First-principles data

| compound | symmetry | system | theory | calculated band gap [eV] | lab value |
|---|---|---|---|---|---|
| Li2ClI | I-42d | -3% biaxial strain in the (001) plane | DFT (PBEsol) | 4.48 | - |
| B2CO | I-42d | - | DD-r2SCANH | 4.98 | - |
| SrSnP | P4/nmm | - | HSE12s | 0.00 | band gap = 0 eV (a metal, no gap) |
| ordered Cs0.5Rb0.5NaS | P4mm | - | vdW-DF2 | 2.03 | - |